First-principles data

1. BaPdZn₃ (No. 221): HSE06 volume 23.9 Å³/atom
2. NbPd2 (Immm), +2.4% biaxial strain in the (001) plane: PBEsol volume 15.7 Å³/atom
3. BaSrTi₂O₆ (No. 160): SevenNet-0 (machine-learned potential) volume 12.9 Å³/atom
4. Mo₃S₄Se₂ (No. 156): r2SCAN+D3(BJ) volume 19.2 Å³/atom
5. C₅FeO₅ (No. 15), under an applied pressure of 4 GPa: HSE06+D3 volume 12.9 Å³/atom; vs experimental value: C5FeO5 (C2/c) at ambient pressure: volume 16.01 Å³/atom (diffraction)
6. FeIr4AgGa2 (P4/mmm): PBEsol volume 14.0 Å³/atom
7. C₈H₈O₂Te₂ (No. 2), ε_biax = +0.5% in the (001) plane: r2SCAN+D3(BJ) volume 11.6 Å³/atom
8. InTe₂ (No. 194): HSE06+D3(BJ) volume 28.5 Å³/atom